DFT results

CuAg₃Hg₂Si₂S₈ (space group P1, #1), pressure: 1 GPa
functional: DFT (PBEsol)
volume: 21 Å³/atom

C₂₃H₆F₁₀O₂S₂ (space group P1̄, #2)
functional: PET-MAD-S 1.6+D3(BJ) (machine-learned potential)
remark: doubtful: the cell isn't fully relaxed
volume: 11 Å³/atom
experiment: volume 12.06 Å³/atom (293 K, diffraction)

Rb₂KAu₃Sb₂ (space group R3̄m, #166)
functional: MACE-MPA-0 (machine-learned potential)
volume: 34 Å³/atom

Y₂SSe₂ (space group R3m, #160)
functional: SevenNet-l3i5+D3(BJ) (machine-learned potential)
volume: 27 Å³/atom

δ-TaN (space group Fm-3m), at 2.5 GPa
functional: OFR2
volume: 11 Å³/atom
experiment: TaN (P6/mmm) at ambient pressure: volume 11.28 Å³/atom (diffraction)

CdNi4Ga3 (space group R-3m)
functional: DFT (PBEsol)
volume: 13 Å³/atom

CsCoCl₃ (space group P6₃/mmc, #194), (0001) in-plane biaxial strain of +2.25%
functional: MACE-MPA-0 (machine-learned potential)
volume: 29 Å³/atom
experiment: unstrained CsCoCl3 (P63/mmc): volume 27.09 Å³/atom (diffraction)

SrV₁₀O₁₅ (space group Cmce, #64), under uniaxial strain of +3% in the [010] direction
functional: GAM
remark: doubtful
volume: 11 Å³/atom
experiment: unstrained SrV10O15 (Cmce): volume 10.29 Å³/atom (diffraction)

Ni5Ag3 (space group Cmmm)
functional: DFT (PBEsol)
volume: 13 Å³/atom

NbMo₇ (space group P4/mmm, #123)
functional: MACE-MPA-0 (machine-learned potential)
volume: 16 Å³/atom

K₂LaReN₄ (space group I4̄, #82)
functional: hybrid DFT (HSE06)
remark: doubtful: it relaxed to a cell whose proportions differ from the given one's by over 8%
volume: 21 Å³/atom

PtGe3Ni2Si3 (space group Amm2), at 4 GPa
functional: DFT (PBEsol)
volume: 14 Å³/atom

LaIrPdSb₂ (space group P4/nmm, #129)
functional: DFT (r2SCAN)
volume: 22 Å³/atom

barysilite-type Pb₃Si₂O₇
functional: DFT (PBEsol)
volume: 16 Å³/atom
experiment: volume 15.90 Å³/atom (diffraction)

Ga2TeSe (space group P3m1), P3m1 order with 0% unlike pairs
functional: r²SCAN+D3(BJ)
volume: 27 Å³/atom

Tl4SSe (space group C2/m)
functional: rVV10
volume: 32 Å³/atom

NbCrPt₁₄ (space group P1̄, #2)
functional: DFT (PBEsol)
volume: 15 Å³/atom

2H-GaS, pressure: 2 GPa
functional: rev-vdW-DF2
volume: 21 Å³/atom
experiment: GaS (P63/mmc) at ambient pressure: volume 21.57 Å³/atom (diffraction)

Zr₂CoSi₃ (space group P6₃/mmc, #194)
functional: HISS
volume: 14 Å³/atom

YPd₄Cu₂Si (space group R3̄m, #166), (0001) in-plane biaxial strain of +1.5%
functional: hybrid DFT (HSE06)
volume: 16 Å³/atom

Zr₃B₂ (space group P4/mbm, #127)
functional: DFT (PBEsol)
volume: 15 Å³/atom

Al₂Ga₂P₃As (space group P3m1, #156)
functional: DFT (PBEsol)
volume: 21 Å³/atom

Na₄C₄P₃N (space group Pmm2, #25)
functional: DFT (PBEsol)
volume: 19 Å³/atom

Ti₂CoCu (space group I4/mmm, #139)
functional: PET-OMat-S (machine-learned potential)
volume: 14 Å³/atom

SrAsH (space group R3m)
functional: DFT (r2SCAN)
volume: 22 Å³/atom

Ta₃Pd (space group Cmmm, #65), pressure: 8 GPa
functional: DFT (PBEsol)
volume: 16 Å³/atom

BaSrCu2S2F2 (space group P4mm)
functional: DFT (r2SCAN)
volume: 18 Å³/atom

WPt6Ga (space group P4/mmm)
functional: DFT (PBEsol)
volume: 15 Å³/atom

MgAl2HfO6 (space group R3)
functional: hybrid DFT (HSE06)
volume: 10 Å³/atom

Ga₃Sc₄BN₈ (space group P3m1, #156)
functional: PET-OMat-S (machine-learned potential)
volume: 13 Å³/atom

CuO (space group R3m, #160)
functional: DFT (PBEsol)
volume: 11 Å³/atom
experiment: CuO (C2/c): volume 10.13 Å³/atom (diffraction)

CaLa₃Pt₂Si₂ (space group P1, #1)
functional: PET-MAD-S 1.6 (machine-learned potential)
volume: 25 Å³/atom